DFT results

We ran HSE06@PBE on GeSi4C5 in P3m1 (under biaxial strain of +1% in the (0001) plane, other dimensions fixed) and found that its calculated smallest direct gap is 3.781 eV.
When MgZnO2 in R3m (under biaxial strain of +2.4% in the (0001) plane, other dimensions fixed) is calculated with revPBE+D3, the calculated smallest direct gap is 1.740 eV. In experiments on MgZnO2 (alloy, P63mc), the band gap is 4.5 eV (film).
We ran DFT (LDA) on TiSiC2 in R3m and found that its calculated smallest direct gap is 1.326 eV.
When Mo2S3Se in P3m1 is calculated with PBE0@PBE, the calculated smallest direct gap is 2.474 eV.